Simulation summary

Experimentally, PbCo2(HPO4)(PO4)(OH)·H2O (P21/m) has a volume of 10.02 Å³/atom (296 K, diffraction). We ran r2SCAN+U on PbCo₂(HPO₄)(PO₄)(OH)·H₂O (P2₁/m) and found that its volume is 10 Å³ per atom. When SrCu2Zn10 (Fmmm) is calculated with r2SCAN, the lightness in the CIE L*a*b* color space is 88, the a* is 1, the CIELAB yellow-blue coordinate b* is 1 and the C*_ab is 1.